DFT results

Within MN15, rhombohedral KSr$_2$O$_6$I in R$\bar{3}$ is found to have a computed minimum direct band gap of 6.886 eV.
Within HSE06, cubic potassium tantalum oxide in Pm$\bar{3}$m is found to have a computed minimum direct band gap of 4.163 eV. As measured, it has a smallest direct gap of 4.15 eV (295 K, spectroscopic ellipsometry).
Within HSE06, zinc-blende BeSe in F-43m (+1% biaxial strain in the (001) plane) is found to have a computed minimum direct band gap of 5.240 eV. Measurements on unstrained BeSe (zincblende, F-43m) find a smallest direct gap of 5.5 eV (direct gap at zone centre).
Within PBEsol, tetragonal SrCu$_2$O$_2$ in I4$_1$/amd (uniaxial [001] strain of -1%) is found to have a computed minimum direct band gap of 1.735 eV. Experimentally, unstrained SrCu2O2 (tetragonal, I41/amd) has an optical gap of 3.3 eV (direct, approximate).